First-principles data

Q: What does PBEsol give for TaSiC2 [P63mc]?
A: The calculated energy band gap is 0.00 eV.

Task: estimate the PBEsol result for In2AlGaO6 [R3] (+2.4% biaxial strain in the (0001) plane).
Answer: E(ε) − E(0) 15.07 meV per atom and mean in-plane stress (negative in compression) 9.064 GPa

Q: What does PBEsol give for MgZnO2 [C2/m] (remark: doubtful: it relaxed to a cell whose proportions differ from the given one's by over 8%)?
A: The conduction-band effective mass is 0.27 m_e.

Q: What does PBEsol give for GeSiC2 [R3m] (at the lattice parameters of SnSiC2)?
A: The mean nearest-neighbor separation is 2.005 Å and the mean distance d_avg of the 4 nearest atoms from the Ge site is 2.069 Å.

Task: estimate the HSE06 result for titania [P3221].
Answer: calculated min. direct gap 5.020 eV
Experiment gives TiO2 (anatase, I41/amd) a smallest direct gap of 3.5 eV.

Q: What does r2SCAN give for Cd2SSe [P-6m2] (-1.2% (0001) biaxial strain)?
A: The mean atomic volume is 21.7 Å³/atom.

Task: estimate the PBEsol result for ZrTi3O8 [C222] (-3% uniaxial strain parallel to [001]) (remark: doubtful).
Answer: m_h* (harmonic average over directions) 2.489 m_e

Q: What does r2SCAN give for Cd4S3Te [P3m1] (-2.4% (0001) biaxial strain) (remark: without LO-TO splitting)?
A: The top zone-centre optical mode is 300 1/cm.

Task: estimate the PET-MAD-S 1.6 (machine-learned potential) result for AlH2F [P4/mmm] (at the lattice parameters of GaH2F).
Answer: frequency of the lowest Γ-point optical mode (negative values denote imaginary frequencies) 55.62 1/cm

Task: estimate the MACE-MPA-0 (machine-learned potential) result for TiZr2VN4 [P4mm] (remark: without LO-TO splitting).
Answer: top zone-centre optical mode 604 1/cm

Task: estimate the PBE result for Ge2N2O [Cmc21] (-3% (010) biaxial strain).
Answer: mean atomic volume 13.7 Å³/atom
Experimentally, unstrained Ge2N2O (Cmc21) has a volume of 13.68 Å³/atom (diffraction).

Task: estimate the PET-OMat-S+D3(BJ) (machine-learned potential) result for a sheet of SnSiS2Se2 (+1.2% in-plane biaxial strain).
Answer: E(ε) − E(0) 3.247 meV per atom and average in-plane stress σ_2D (+ tensile, − compressive) 1.145 N/m

Q: What does rVV10 give for gallium(III) phosphide [R-3m]?
A: The mean atomic volume is 21.3 Å³/atom.
As measured, GaP (F-43m) has a volume of 20.24 Å³/atom (diffraction).

Q: What does PBEsol give for VNbO4 [Cmmm] (spins alternating (110) planes)?
A: The DOS within ~0.4 eV of E_F is 0.584 states/eV per atom, the highest spin moment of any atom is 1.136 μB and the ΔE with respect to the FM-initialized state is 27.79 meV per V atom.

Task: estimate the PBE+D3(BJ) result for Ga2TeSe [R3m].
Answer: mean nearest-neighbor separation 2.513 Å, lattice parameter a 3.938 Å, cell length c 24.27 Å and mean distance d_avg of the 4 nearest atoms from the Ga site 2.548 Å

Task: estimate the PBEsol result for In3GaSe4 [Cmmm].
Answer: formation enthalpy -0.42 eV atom⁻¹

Task: estimate the r2SCAN result for InBSCl4 [F-43m].
Answer: calculated energy band gap 0.00 eV

Q: What does LDA give for Tl2Cu2Cl3Br3 [Cm]?
A: The formation enthalpy is -0.98 eV atom⁻¹.

Task: estimate the PBE result for FeTaSe4 [P-6m2] (no spin).
Answer: DOS within ~0.4 eV of E_F 0.848 states/eV per atom

Task: estimate the PBE result for WCoSi [Amm2] (+0.8% uniaxial strain parallel to [010]).
Answer: lattice parameter a 7.544 Å, cell parameter along the b axis 4.883 Å, cell length c 8.087 Å, calculated density 12.08 g/cm3, mean nearest-neighbor separation 2.422 Å and minimum first-shell distance around Co 2.258 Å

Task: estimate the PBE result for ScB3P4 [R3m] (at 3 gigapascals).
Answer: mean atomic volume 13.6 Å³/atom

Q: What does rev-vdW-DF2 give for SnGe [P63mc]?
A: The bulk modulus B_0 is 44 GPa.

Q: What does PBE give for indium [Pmmn] (at 1 gigapascals)?
A: The DOS within ~0.4 eV of E_F is 0.450 states/eV per atom and the H − H(Pm-3m) is -109.6 meV per atom.

Task: estimate the mBJ result for InSi2VO8 [I-4m2] (remark: doubtful).
Answer: conduction-band effective mass 4.21 m_e